[HSE06, on the structure from r2SCAN+rVV10, of the electrons alone, at long wavelengths] PtP2H2 in Pbca, #61: refractive index in HSE06 = 2.946, birefringence in HSE06 = 0.299
[HSE06, on the structure from r2SCAN, of the electrons alone, at long wavelengths] Na3TlF6 in R3: refractive index in HSE06 = 1.417, birefringence in HSE06 = 0.008
[HSE06, on the structure from r2SCAN, of the electrons alone, at long wavelengths] Na3Mg(CO3)2Cl in Fd-3, #203: refractive index in HSE06 = 1.502, birefringence in HSE06 = 0.000 [expt.: refractive index = 1.514 (at 589 nm)]
[HSE06, on the structure from r2SCAN+rVV10, of the electrons alone, at long wavelengths] MgZnSi2O6 in R-3: refractive index in HSE06 = 1.519, birefringence in HSE06 = 0.003